With PBEsol, we obtain for TiCo4Si3 in I4/mmm (at 9 GPa) an average volume per atom of 10.5 Å3/atom.
With PET-MAD-S 1.6 (machine-learned potential), we obtain for dicalcium silicate in I4/mmm, #139 (at 16 GPa) an average volume per atom of 9.8 Å3/atom. In experiments on Ca2SiO4 (P21/c) at ambient pressure, the volume is 12.33 Å³/atom (diffraction).
With HSE06, we obtain for Sc<sub>2</sub>HfIn in P4/mmm, #123 an average volume per atom of 23.0 Å3/atom.
With MACE-MPA-0+D3(BJ) (machine-learned potential), we obtain for Mg<sub>2</sub>CdSn<sub>3</sub>O<sub>6</sub> in Cm, #8 an average volume per atom of 17.5 Å3/atom.
Calculations on RaSrSTe in R3m with MS1 yield an average volume per atom of 37.1 Å3/atom.
Calculations on Mg<sub>6</sub>TiO<sub>8</sub> in Fm-3m, #225 (+2% uniaxial strain along [001]) with PBEsol yield an average volume per atom of 10.1 Å3/atom.
With vdW-DF2, we obtain for In8Al2P8BiSb in Pm (-1% biaxial strain in the (010) plane) an average volume per atom of 29.2 Å3/atom.
Calculations on Ag<sub>5</sub>Zn<sub>2</sub> in I4/mmm, #139 with MACE-MPA-0 (machine-learned potential) yield an average volume per atom of 17.0 Å3/atom.
With LDA, we obtain for Li2AgF3 in P-3m1 (at 6 GPa) an average volume per atom of 8.9 Å3/atom.
Calculations on Cs2TlInCl6 in P4/mmm with r2SCAN yield an average volume per atom of 33.4 Å3/atom.
Calculations on Nb<sub>2</sub>VNi in Ama2, #40 (+0.8% uniaxial strain along [010]) with HSE06 yield an average volume per atom of 14.9 Å3/atom.
Calculations on Cd<sub>6</sub>SnSiNF in F-43m, #216 with PET-MAD-S 1.6 (machine-learned potential) yield an average volume per atom of 20.0 Å3/atom.